Calculated properties

Crystal; Symmetry; Case; Functional; Remark; Result; experiment
orthorhombic CrHfN₃Ti; Imm2, no. 44; -; PBE; -; formation energy -1.29 eV per atom; -
HfTi2VO8; Imm2; -; HSE06; -; largest spin moment on one atom 0.987 μB; -
NaCl-type SrTe; -; +1.2% uniaxial strain parallel to [001]; GW (G0W0@PBE); -; calculated band gap 2.96 eV; unstrained SrTe (Fm-3m): smallest direct gap 3.6 eV (optical spectroscopy)
chalcopyrite CuGaSe₂; -; under 1 GPa; PBE; without LO-TO splitting; highest zone-center phonon 236 cm⁻¹; CuGaSe2 (chalcopyrite, I-42d) at ambient pressure: highest zone-centre phonon 273 cm⁻¹ (single crystal, E mode, Raman)
monoclinic CrNaO₂; C2/m, no. 12; -; PBE; -; volume 10.4 Å³ per atom; -
rhombohedral ordered Mg₀.₅Zn₀.₅Te; R3m, no. 160; -; LDA; -; calculated smallest direct gap 1.317 eV; -
rhombohedral Al₂CaO₆Ti; R32, no. 155; -; PBE; doubtful; electron effective mass 1.63 electron masses; -
orthorhombic CaHfO3; Pnma; +1.5% biaxial strain in the (100) plane; HSE06@PBE; -; calculated band gap 6.39 eV; -
monoclinic CoNi₃Si₄; Pm, no. 6; -; PBEsol; -; volume 11.7 Å³ per atom; -
monoclinic S₂Se₅Sn₇; C2/m, no. 12; -; PET-MAD-S 1.6 (machine-learned potential); -; bulk modulus 51 GPa; -
tetragonal BaCaO₆Ti₂; P4/mmm, no. 123; +1% uniaxial strain parallel to [110]; rigid-ion Morse (force field); -; "energy relative to the unstrained cell 0.951 meV/atom; uniaxial stress, positive in tension 2.506 GPa"; -
Hf2VS6; C2/m; +3.6% biaxial strain in the (010) plane; PBE+D3(BJ); -; volume 21.2 Å³ per atom; -
trigonal B₄In₂N₅P; P3m1, no. 156; -; rev-vdW-DF2; -; volume 11.3 Å³ per atom; -
monoclinic B₄Co₂FeNi; Pm, no. 6; +2% strain along [010], no Poisson relaxation; PET-OMat-S (machine-learned potential); -; "energy relative to the unstrained cell 3.963 meV/atom; uniaxial stress, positive in tension 7.979 GPa"; -
cubic O₈WZn₆; Fm3̄m, no. 225; under 4 GPa; LDA; -; "lattice constant a 8.475 Å; density 7.682 g/cm³; mean distance to the nearest neighbour 2.055 Å; shortest distance from Zn to its first shell of neighbours 2.119 Å; longest distance from Zn to its first shell of neighbours 2.123 Å; change in volume -2.715 %"; -
tetragonal HfO₃Sr; P4/mbm, no. 127; biaxial ε∥ = -1.5%, (110) plane; PBEsol; -; strain normal to the (110) plane 0.784 %; -
orthorhombic AuCu₂PtZn₄; Pmmm, no. 47; -; PBEsol; doubtful; lattice constant a 3.547 Å; -
wurtzite AsGa; -; -2.4% uniaxial strain parallel to [11̄00]; r²SCAN; without LO-TO splitting; highest zone-center phonon 278 cm⁻¹; AsGa (P63mc): highest zone-centre phonon 267 cm⁻¹ (nanostructure, Raman scattering at room temperature)
hexagonal BiGaO₃; P6₃/mmc, no. 194; -; SevenNet-0 (machine-learned potential); -; formation energy -1.49 eV per atom; -
α-BeCl2; Ibam; +1.2% biaxial strain in the (001) plane; rVV10; -; electron effective mass 0.43 electron masses; -
monoclinic PtSe₈Sn₃; C2/m, no. 12; biaxial ε∥ = -0.5%, (001) plane; rev-vdW-DF2; -; volume 24.8 Å³ per atom; -
Al5InAs3P3; P1; +2.4% uniaxial strain along [100]; PBEsol; -; "energy relative to the unstrained cell 4.246 meV/atom; uniaxial stress, positive in tension 2.566 GPa"; -
GaTe; -; atomically thin sheet; r²SCAN; -; ionization energy 5.17 eV; -
rhombohedral AgIn; R3̄m, no. 166; -; r²SCAN; -; "density of states within about 0.2 eV of the Fermi level 0.353 states/eV per atom; mean Fermi velocity 12.06 10⁵ m/s; energy relative to the P4/mmm structure 1.57 meV/atom"; -